First-principles data

bixbyite O3Y2 by r2SCANh → E_f -3.89 eV per atom; vs measured: formation enthalpy -1905.3 kJ/mol (298 K)
ε-FeSi in P213 by OFR2 → E_f -0.44 eV per atom; vs measured: formation enthalpy -18.8 kcal/mol (293 K, aluminium solution calorimetry)
cubic Cu3N by PBE → E_f 0.29 eV per atom; vs measured: formation enthalpy 17.8 kcal/mol (298 K)
AlRe2 in I4/mmm by PBE+D3 → E_f -0.27 eV per atom
CsCl-type AlRh by PBE0 → E_f -1.41 eV per atom; vs measured: formation enthalpy -212.7 kJ/mol (powder, direct synthesis calorimetry)
C2Ca in I4/mmm by r2SCAN+rVV10 → E_f -0.14 eV per atom; vs measured: formation enthalpy -59.8 kJ/mol, or -0.207 eV/atom (C11, 298 K)
α-Mg3Bi2 in P-3m1 by revPBE+D3 → E_f -0.21 eV per atom; vs measured: formation enthalpy -126.8 kJ/mol, or -0.2628 eV/atom
AsClHg3S4 in P6_3mc by HSE06, corrected for spin-orbit coupling → E_f -0.33 eV per atom
MnSn2 in I4/mcm by r2SCAN0 → E_f 0.10 eV per atom; vs measured: formation enthalpy -27.4 kJ/mol (tetragonal, 298 K)
BLi2Pd3 in P4_332 by r2SCAN+D3 → E_f -0.45 eV per atom
bismuthinite (Bi2S3) by vdW-DF-cx → E_f -0.43 eV per atom; vs measured: formation enthalpy -143.1 kJ/mol, or -0.2966 eV/atom (298 K, tabulated standard enthalpy of formation)
chalcopyrite InLiTe2 by vdW-DF-cx → E_f -0.56 eV per atom
I6Pb5S2 in C2/m by vdW-DF2 → E_f -0.70 eV per atom
1T-CrTe2 in P-3m1 by HSEsol → E_f -0.37 eV per atom
Ba2BiInS5 in Cmc2_1 by r²SCAN → E_f -1.48 eV per atom
rhombohedral I3Sb in R-3 by PBE0 → E_f -0.39 eV per atom; vs measured: formation enthalpy -100.4 kJ/mol (hexagonal, 298 K)
CsCl-type PdSc by LAK → E_f -0.78 eV per atom; vs measured: formation enthalpy -178 kJ/mol (give or take 0.023, by direct synthesis calorimetry)
alpha-GeSe in Pnma by HSEsol → E_f -0.22 eV per atom; vs measured: formation enthalpy -50.3 kJ/mol (298.15 K)
orthoferrite FeO3Y by LAK → E_f -2.87 eV per atom
MoI2 in Cmce by r2SCAN+D4 → E_f -0.45 eV per atom; vs measured: formation enthalpy -105 kJ/mol
Cl5Ta in C2/m by SCAN → E_f -1.57 eV per atom; vs measured: formation enthalpy -205.2 kcal/mol, or -1.483 eV/atom (298 K)
rocksalt SnTe in Fm-3m by rVV10 → E_f -0.31 eV per atom; vs measured: formation enthalpy -61.1 kJ/mol (cubic)
D8₈ Mn5Si3 by r2SCAN0 → E_f -0.05 eV per atom; vs measured: formation enthalpy -231 kJ/mol (298 K)
GeP4Rb4S12 in C2/c by LAK → E_f -0.82 eV per atom
GaNi2V in Fm-3m by BEEF-vdW, with its ensemble's spread → E_f -0.27 eV per atom
CsLu7S11 in Cmce by BEEF-vdW → E_f -2.05 eV per atom
CaZn2P2 in P-3m1 by r2SCAN+rVV10 → E_f -0.84 eV per atom
rocksalt HLi by PBE → E_f -0.42 eV per atom; vs measured: formation enthalpy -0.469 eV/atom (powder, tabulated standard enthalpy of formation)
Heusler Co2MnSn by vdW-DF2 → E_f 0.04 eV per atom; vs measured: formation enthalpy -62.41 kJ/mol (powder, 298 K, high-temperature direct synthesis calorimetry)
HgO4S in Pmn2_1 by vdW-DF-cx → E_f -1.06 eV per atom; vs measured: formation enthalpy -707.4 kJ/mol (powder, standard thermochemical table)
B4O7Pb in Pmn2_1 by PBE0 → E_f -2.33 eV per atom; vs measured: formation enthalpy -2858 kJ/mol, or -2.468 eV/atom (298 K)
wurtzite SZn by HSE06 → E_f -0.96 eV per atom; vs measured: SZn (sphalerite, F-43m): formation enthalpy -206 kJ/mol (298 K)